1. cubic Sc<sub>3</sub>SiO (Pm-3m): r²SCAN density of states within about 0.4 eV of the Fermi level 0.845 states/eV per atom, highest zone-centre vibration of the computed cell 532.1 cm⁻¹
2. orthorhombic caesium tantalate (Cmmm): r²SCAN volume 15 Å³/atom
3. hexagonal lithium niobite (P6<sub>3</sub>/mmc), under uniaxial strain of -2% in the [11-20] direction: r²SCAN+D3(BJ)-ATM lowest optical phonon at the zone centre (negative if imaginary) 73.59 cm⁻¹, mean electronic relative permittivity 8.198, long-wavelength refractive index (mean over directions) 2.863
4. orthorhombic Sn<sub>3</sub>Co<sub>6</sub>NbZr<sub>2</sub> (Immm): PBEsol (remark: without LO-TO splitting) highest zone-center phonon frequency 232 cm-1
5. monoclinic Pb<sub>6</sub>S<sub>5</sub> (C2/m), +2% isotropic strain within the (001) plane: r²SCAN lowest optical phonon at the zone centre (negative if imaginary) -61.34 cm⁻¹
6. tetragonal BiCaPb<sub>2</sub>Br<sub>2</sub>Cl (P4/mmm): HISS bulk modulus 33 GPa
7. rhombohedral KFrI<sub>2</sub> (R-3m), +1.5% isotropic strain within the (0001) plane: BEEF-vdW volume 57 Å³/atom
8. LiNi3 (Pm-3m): PBEsol computed band gap 0.0 eV
9. cubic ZnLi<sub>3</sub> (Fm-3m): HSE06 (remark: doubtful: it includes the strain energy of another functional's geometry) formation energy -0.1 eV/atom
10. TaNbAsBi (Pc): r²SCAN density of states within about 0.2 eV of the Fermi level 0.210 states/eV per atom
11. tetragonal AlGaCu<sub>2</sub>Te<sub>4</sub> (I-42m): PBEsol bulk modulus 57 GPa
12. hexagonal Ni<sub>6</sub>ZrP<sub>4</sub> (P-6m2): PBEsol (remark: without LO-TO splitting) highest zone-center phonon frequency 419 cm-1
13. In2SeS (R3m): GAM (remark: doubtful: it includes the strain energy of another functional's geometry) formation energy -0.3 eV/atom
14. rhombohedral MgRh<sub>3</sub>Sr<sub>2</sub> (R-3m): r²SCAN volume 20 Å³/atom
15. cubic V<sub>4</sub>MoHf (F-43m): PBEsol (remark: without LO-TO splitting) highest zone-center phonon frequency 357 cm-1
16. alpha-cristobalite germanium oxide (P4<sub>1</sub>2<sub>1</sub>2), under uniaxial strain of +2.25% in the [100] direction: PET-OMAD-S (machine-learned potential) volume 15 Å³/atom; vs experiment: unstrained GeO2 (P42/mnm): volume 9.26 Å³/atom (diffraction)
17. monoclinic Sn<sub>2</sub>Cd<sub>2</sub>AsSb<sub>3</sub> (C2): GAM shear modulus (Hill average) 17.86 GPa, Young's modulus (Hill average) 45.20 GPa, Poisson's ratio (Hill average) 0.265, longitudinal speed of sound in a polycrystal 3.295 km/s, transverse speed of sound in a polycrystal 1.862 km/s, elastic Debye temperature 186.1 K
18. hexagonal Al<sub>4</sub>MgSr (P6/mmm), under uniaxial strain of +2% in the [11-20] direction: r²SCAN (remark: doubtful: the k-mesh, or the interpolation on it, may be too coarse) density 2.695 g/cm³, mean distance to the nearest neighbour 2.840 Å, shortest distance from Sr to its first shell of neighbours 3.425 Å, mean transverse strain -0.699 %
19. cubic Tl<sub>2</sub>PdBr<sub>6</sub> (Fm-3m): rMS-RPBEl volume 35 Å³/atom
20. orthorhombic Sn<sub>2</sub>VTa (Imm2): r²SCAN+D3(BJ) formation energy 0.0 eV/atom
21. Zr4PdPt (P4/mmm): HSE06 lowest optical phonon at the zone centre (negative if imaginary) 74.59 cm⁻¹
22. tetragonal ZnCu<sub>2</sub>Br<sub>4</sub> (P-42m), under 1.5 GPa: PBEsol+D3(BJ)-ATM (remark: without LO-TO splitting) highest zone-center phonon frequency 228 cm-1
23. rhombohedral Zn<sub>3</sub>Hg<sub>2</sub>Mg<sub>2</sub>Te<sub>7</sub> (R3m): PBEsol0+SOC computed band gap 1.6 eV
24. AlCl2I (C2/m): evGW0@r²SCAN computed band gap 6.8 eV